Compound  Symmetry  Method  V/N [Å³ per atom]  experiment
monoclinic Tl$_3$Ho$_5$  C2/m  r²SCAN  28  -
olivine-type HoLiSiO$_4$  -  r2SCAN+rVV10  12  -
monoclinic TiBa$_2$SiO$_6$  P2$_1$/m  r2SCAN+U  17  -
triclinic NH$_4$HPBr$_3$  P-1  r2SCAN+D4  17  -
monoclinic CdPb$_2$O$_2$Br$_2$  C2/m  r2SCAN+rVV10  23  -
tetragonal WTa$_3$C$_3$  P4/nmm  r²SCAN  12  -
rhombohedral PtCoS$_2$Br$_2$  R-3m  r2SCAN+rVV10  22  -
AgAuF4  I4/mcm  r2SCAN+rVV10  14  volume = 15.12 Å³/atom (diffraction)